* HfTiB4 (I-4m2), (100) surface, 6.4 Å film: SCAN+rVV10 (remark: doubtful: it includes the strain energy of another functional's geometry) E$_{surf}$ 4.04 J/m²
* monoclinic Cd$_{3}$Cl$_{2}$O$_{2}$ (P2$_{1}$/c, no. 14), (001) facet, film thickness 11.9 Å: HSE06 electron affinity 4.31 eV
* orthorhombic Au$_{2}$BiSr$_{2}$ (Cmmm, no. 65), (110) facet, film thickness 13.5 Å: r2SCAN (remark: doubtful) vacuum work function 2.60 eV
* orthorhombic Co$_{2}$Pt (Pnma, no. 62), (100) facet, film thickness 5.1 Å: LDA (remark: doubtful: it includes the strain energy of another functional's geometry) E$_{surf}$ 2.98 J/m²
* orthorhombic Co$_{8}$Fe$_{2}$MnNi (Cmm2, no. 35), (010) facet, film thickness 5.2 Å: PBEsol mean nearest-neighbour distance 2.432 Å, film thickness (nucleus to nucleus) 3.781 Å, minimum nearest-neighbour distance 2.411 Å
* trigonal HfS$_{3}$SeSn (P3m1, no. 156), antimony-on-sulfur substitution (SbS) (site 4 of 6), 1 in every 18 substituted: r²SCAN+D3(BJ) cell parameter a 3.689 Å, unit-cell edge length c 24.51 Å, average bond length at the dopant site (3 nearest neighbors) 2.896 Å, per-atom volume change ΔV/V$_{0}$ 1.927 %
* wolframite-type InO$_{4}$V (P2/c, no. 13), aluminum-on-vanadium substitution (Al$_{V}$), 1 in every 4 substituted: HSE06 (remark: doubtful) theoretical largest E$_{g}$ near the Fermi energy 1.739 eV
* monoclinic Au$_{2}$C$_{3}$Co$_{3}$PdY$_{6}$ (C2/m, no. 12): r2SCAN E$_{form}$ -0.64 eV per atom
* CaNiP₂Pd(100) (I4̄m2, tetragonal), thickness t = 8.0 Å: HISS density of states N(E) averaged over approximately E$_{F}$ ± 0.2 eV 0.285 states/eV per atom
* tetragonal ordered HgSn$_{0.5}$Ge$_{0.5}$P$_{2}$ (I$\bar{4}$, no. 82): PBEsol theoretical E$_{g}$ 0.00 eV
* tetragonal Al$_{2}$Ir$_{3}$Nb (P4/mmm, no. 123): r2SCAN density of states N(E) averaged over approximately E$_{F}$ ± 0.4 eV 0.311 states/eV per atom
* orthorhombic Fe$_{3}$S$_{4}$Tl$_{2}$ (Ibam, no. 72): PBEsol cell parameter a 5.091 Å, length of lattice vector b 10.37 Å, unit-cell edge length c 12.52 Å; vs expt.: a = 5.397, b = 10.587, c = 13.313 Å (diffraction, on the paper's own axes)